Computed values

## AgTeTl [Pnma], (100) slab
the study of adsorption in HSE06 (starting from r2SCAN's structures) results
adsorption energy of O by HSE06: 1.99 eV
adsorption energy of S by HSE06: 0.60 eV
adsorption energy of O less that of S by HSE06: 1.39 eV

## AlCo3Y2 [R-3m]
r2SCAN meta-GGA results
magnetic moment: 0.66 μB per atom

## Ca4O19Os6 [I23], (110) slab
RPBE results
adsorption energy of Cl by RPBE: -0.56 eV

## Ba2N8Si5 [Pmn21], (112) slab
r2SCAN+rVV10 results
remark: may be polar
surface energy: 2.13 J/m²

## Ta2CN [P4/mmm]
r2SCAN meta-GGA results
shear modulus: 189 GPa
Young's modulus: 481 GPa

## Al15O48TiW8 [P312]
r2SCAN meta-GGA results
computed band gap: 0.00 eV

## MgO10V5 [P-1]
r2SCAN meta-GGA results
formation energy: -2.71 eV per atom

## 3R-Se2Ta
r2SCAN+rVV10 results
remark: without spin-orbit coupling
computed band gap: 0.15 eV
experimental value: band gap = 0 eV (a metal, no gap)

## NaLi6Sn2 [Pnnm]
r2SCAN+rVV10 results
formation energy: -0.39 eV per atom

## Au2Pd5Th [I4/mmm]
r2SCAN meta-GGA results
magnetic moment: 0.00 μB per atom

## La2Ni4GeSb3 [P-4m2]
r2SCAN meta-GGA results
formation energy: -0.75 eV per atom

## Ba3Cu2O6 [I4/mmm], (001) slab
r2SCAN meta-GGA results
surface energy: 0.40 J/m²

## ISSc [Pmmn]
HSE06 hybrid DFT results
computed band gap: 2.53 eV

## MgPuSb2 [P4/nmm]
r2SCAN meta-GGA results
formation energy: -0.70 eV per atom

## Ni4Pb3Sn [Pmmn]
r2SCAN meta-GGA results
volume: 18.2 Å³ per atom

## ZrNbC2 [R-3m]
DFT (PBEsol) results
density: 7.33 g/cm³
states at Fermi level: 0.31 per eV per atom